Calculated properties

Formula & Space group & lab value & Theory & V/N [Å³/atom] \\
\hline
Sc₂GeTe₄ & #12 & - & r2SCAN & 30.0 \\
AgSn₂Se₃ & #164 & - & r2SCAN+rVV10 & 24.0 \\
CuPtTe₄ & #10 & - & r2SCAN+rVV10 & 24.3 \\
ordered Mg₀.₇₅Hg₀.₂₅Te & #215 & - & r2SCAN0 & 33.7 \\
cubic boron monoarsenide & - & volume = 13.63 Å³/atom (diffraction) & r2SCAN & 13.7 \\
Sc2SiO5 & P-1 & - & r2SCAN & 11.6 \\
SrAlTaO₅ & #15 & - & r2SCAN & 13.3 \\
hexagonal ErInO₃ & - & - & r2SCANh & 13.6 \\